FeCr2S4 [C2/m], at 6 GPa by HSE06 -> mean atomic volume 12.8 Å³ per atom; vs experiment: FeCr2S4 (Fd-3m) at ambient pressure: volume = 17.85 Å³/atom (diffraction)
CsI [P63/mmc] by HSE06 -> mean atomic volume 59.7 Å³ per atom; vs experiment: CsI (Pm-3m): volume = 47.62 Å³/atom (diffraction)